DFT results

When Ti$_{2}$TaPd$_{3}$Si$_{3}$ (space group Amm2, No. 38) is calculated with SevenNet-0 (machine-learned potential), the heat of formation is -0.8 eV atom⁻¹. When a (10$\bar{1}$0)-oriented InAl$_{2}$ surface (space group P$\bar{3}$m1, No. 164) (slab thickness = 15.9 Å) is calculated with DFT-PBEsol, the calculated bandgap energy is 0.0 eV. We ran r²SCAN+D3(BJ) on a free-standing 2D crystal of NbIr<sub>2</sub>BiS<sub>8</sub> (space group Pmn2<sub>1</sub>) (2 ML) (remark: doubtful) and found that its VBM depth below vacuum is 5.9 eV. When WMoS$_{2}$Te$_{2}$ (space group Cm, No. 8) is calculated with PBE+D3(BJ) (remark: doubtful), the electron effective mass m* is 0.56 m0. We ran DFT (LDA) on SnSi$_{4}$GeC$_{4}$ (space group Cm, No. 8) (remark: doubtful: it includes the strain energy of another functional's geometry) and found that its mixing energy relative to SnSi$_{4}$Ge$_{5}$ and SnSi$_{4}$C$_{5}$ in the Imm2 structure is 183.5 meV/atom. We ran DFT-PBEsol on a (0001)-oriented α-gallium(III) oxide surface (slab thickness = 9.0 Å) and found that its γ$_{surf}$ is 1.1 J/m^2. When SiO2 (P3221) is measured, the volume is 12.56 Å³/atom (diffraction). We ran non-SCC DFTB (tight binding) on silica (space group I4$_{1}$/amd, No. 141) and found that its V/N is 8 Å^3/atom. When a (100)-oriented In$_{3}$PAs$_{2}$ surface (space group I$\bar{4}$m2, No. 119) (slab thickness = 8.5 Å) is calculated with revTPSS, the E$_{vac}$ − E$_{CBM}$ is 3.9 eV. When CdZnGeO$_{4}$ (space group Pmma, No. 51) is calculated with MACE-MPA-0+D3(BJ) (machine-learned potential), the heat of formation is -1.6 eV atom⁻¹. We ran DFT-PBE on a (010)-oriented PdNiGe$_{2}$ surface (space group Pmn2$_{1}$, No. 31) (slab thickness = 11.2 Å) and found that its average distance from each atom to its closest neighbor is 2.442 Å, its slab thickness between the outermost nuclei is 10.26 Å and its min. internuclear distance is 2.387 Å. When a sheet of VSnSe4 (space group C2/m) (1 layer) is calculated with PBE+D3(BJ), the density of states N(E) averaged over approximately E$_{F}$ ± 0.2 eV is 0.498 states/eV per atom, the spin polarization near E$_{F}$ is 60.64 % and the highest spin moment of any atom is 0.976 μB. We ran PET-MAD-S 1.6 (machine-learned potential) on TaNbTe$_{8}$ (space group P422, No. 89) and found that its arithmetic mean of the Voigt and Reuss shear moduli is 19.14 GPa, its aggregate Young's modulus Y (VRH) is 46.97 GPa, its elastic stiffness coefficient c$_{11}$ is 70.73 GPa, its elastic stiffness coefficient c$_{12}$ is 8.22 GPa, its elastic stiffness coefficient c$_{13}$ is 5.36 GPa and its elastic stiffness coefficient c$_{33}$ is 79.01 GPa. We ran DFT-PBEsol on neutral $\mathrm{V_{P}}$ in BaPd$_{2}$PAs (space group P4/mmm, No. 123) (30 atoms/cell) and found that its mean outward NN displacement Δr around the defect is -0.043 Å and its largest displacement of a host atom is 0.177 Å. When the (100) surface of Al5NP4 (space group Imm2) (5.6 Å film) is calculated with PET-OMat-S+D3(BJ) (machine-learned potential), the γ$_{surf}$ is 1.2 J/m^2. When Cs2ZrPAs (space group Immm) is calculated with DFT-PBE, the density of states N(E) averaged over approximately E$_{F}$ ± 0.2 eV is 1.144 states/eV per atom. When a (110)-oriented ZrSSe surface (space group Imma, No. 74) (slab thickness = 8.0 Å) is calculated with DFT-PBE, the γ$_{surf}$ is 0.4 J/m^2. When ThRu$_{3}$B$_{2}$ (space group P6/mmm, No. 191) is calculated with r²SCAN+D3(BJ)-ATM, the density of states N(E) averaged over approximately E$_{F}$ ± 0.4 eV is 0.641 states/eV per atom. When a (100)-oriented TaVO$_{4}$ surface (space group Cmmm, No. 65) (slab thickness = 13.1 Å) is calculated with vdW-DF, the total magnetic moment per atom is 0.3 μB/atom. We ran DFT (r2SCAN) on Hg$_{4}$Se$_{3}$Te (space group P3m1, No. 156) and found that its lattice constant a is 4.441 Å and its cell length c is 14.54 Å. When neutral $\mathrm{V_{Ga}}$ (site 2 of 3) in Ga$_{3}$AlN$_{4}$ (space group Cm, No. 8) (32-atom host supercell, chemical potentials taken from the elemental phases) is calculated with r²SCAN+D3(BJ) (remark: doubtful: it includes the strain energy of another functional's geometry), the defect formation enthalpy ΔH$_{f}$ is 7.4 eV. When the (100) surface of AgCu2Sn (space group Pmn21) (4.4 Å film) is calculated with DFT-PBE (remark: doubtful: it includes the strain energy of another functional's geometry), the γ$_{surf}$ is 0.6 J/m^2. When Ga substituting for Si (8-fold site) in Pt3PdGe2Si2 (space group Pm) (1 in 8) is calculated with DFT-PBEsol, the substitution energy E$_{sub}$ is -0.2 eV. We ran DFT (LDA) on the (11-20) surface of GaAlN2 (space group P3m1) (4.7 Å film) and found that its average distance from each atom to its closest neighbor is 1.830 Å, its slab thickness between the outermost nuclei is 3.193 Å and its min. internuclear distance is 1.790 Å. We ran DFT-PBE on a (110)-oriented L21 CrFe$_{2}$Al surface (slab thickness = 4.0 Å) (remark: doubtful) and found that its density of states N(E) averaged over approximately E$_{F}$ ± 0.2 eV is 1.155 states/eV per atom, its spin polarization near E$_{F}$ is 2.98 % and its highest spin moment of any atom is 1.708 μB. We ran PET-MAD-S 1.6 (machine-learned potential) on a (010)-oriented BAlN$_{2}$ surface (space group Pmn2$_{1}$, No. 31) (slab thickness = 15.1 Å) and found that its γ$_{surf}$ is 6.1 J/m^2. When a (11$\bar{2}$0)-oriented sodium ferrite surface (space group R$\bar{3}$m, No. 166) (slab thickness = 7.1 Å) is calculated with RPBE, the electron work function is 3.0 eV. When an isolated sheet of MnBi$_{2}$Te$_{4}$ (space group R$\bar{3}$m, No. 166) (1 ML) is calculated with MACE-MPA-0 (machine-learned potential) (remark: doubtful: it includes the strain energy of another functional's geometry), the heat of formation is -0.2 eV atom⁻¹. We ran r²SCAN+rVV10 on the (10-10) surface of ThNiIn (space group P-62m) (18.8 Å film) (remark: doubtful: it includes the strain energy of another functional's geometry) and found that its γ$_{surf}$ is 1.7 J/m^2. When the (001) surface of CrB-type CaSi (space group Cmcm) (7.7 Å film) is calculated with PBE+rVV10L (remark: doubtful: it includes the strain energy of another functional's geometry), the γ$_{surf}$ is 1.0 J/m^2. When a (001)-oriented Zr$_{2}$TiC$_{3}$ surface (space group Immm, No. 71) (slab thickness = 19.5 Å) is calculated with DFT-PBEsol (remark: doubtful: it includes the strain energy of another functional's geometry), the γ$_{surf}$ is 3.4 J/m^2. When an isolated sheet of YLuCl$_{6}$ (space group C2, No. 5) (4-layer) is calculated with PBE+D3(BJ), the calculated lowest direct bandgap is 4.774 eV. Measurements on bulk LiF (rock salt, Fm-3m) find a band gap of 13.7 eV (mostly low-temperature values). When a (001)-oriented lithium fluoride surface (slab thickness = 13.7 Å) is calculated with HSE06+D3(BJ), the calculated lowest direct bandgap is 8.573 eV.